Computed values

PET-OMAD-S (machine-learned potential) gives ordered TiSi₀.₅Ge₀.₅ (space group Pmmm) (under biaxial strain of -1.5% in the (001) plane) an average volume per atom of 14.7 Å³/atom. r²SCAN gives C (space group Ia-3) (+2.4% biaxial strain in the (110) plane) an average volume per atom of 5.9 Å³/atom. In the lab, unstrained C (Fd-3m) shows a volume of 5.67 Å³/atom (303 K, diffraction). r²SCAN gives Zn3S2Te (space group I-4m2) (-4.5% biaxial strain in the (001) plane) an average volume per atom of 21.4 Å³/atom. PET-OMat-S (machine-learned potential) gives indium nitride (space group F4̄3m) an average volume per atom of 16.1 Å³/atom. As measured, InN (P63mc) has a volume of 15.39 Å³/atom (diffraction). PBE+D3(BJ) gives ordered VS₀.₅Se₁.₅ (space group P3m1) an average volume per atom of 18.6 Å³/atom. r²SCAN gives altaite (lead telluride) (under uniaxial strain of +1.2% in the [001] direction) an average volume per atom of 35.1 Å³/atom. Experimentally, unstrained PbTe (Fm-3m) has a volume of 33.73 Å³/atom (diffraction). r²SCAN gives 2H-gallium antimonide an average volume per atom of 28.7 Å³/atom. SevenNet-0 (machine-learned potential) predicts that MnGa2Se4 (space group I-42m) has an average volume per atom of 25.5 Å³/atom. In the lab, MnGa2Se4 (I-4) shows a volume of 24.76 Å³/atom (diffraction). PET-OMat-S (machine-learned potential) gives Mo₂WNb (space group P2/m) (under biaxial strain of +1% in the (001) plane) an average volume per atom of 16.6 Å³/atom. PET-MAD-S 1.6 (machine-learned potential) predicts that 15R-SiC (space group R3m) has an average volume per atom of 10.4 Å³/atom. Experimentally, SiC (P3m1) has a volume of 10.35 Å³/atom (diffraction). MACE-MPA-0 (machine-learned potential) predicts that Co₄WTi (space group F4̄3m) (under biaxial strain of +2.25% in the (111) plane) has an average volume per atom of 12.5 Å³/atom. PBEsol predicts that nickel orthotellurate (space group R3) has an average volume per atom of 10.2 Å³/atom. Experimentally, Ni3TeO6 (R3) has a volume of 10.34 Å³/atom (diffraction).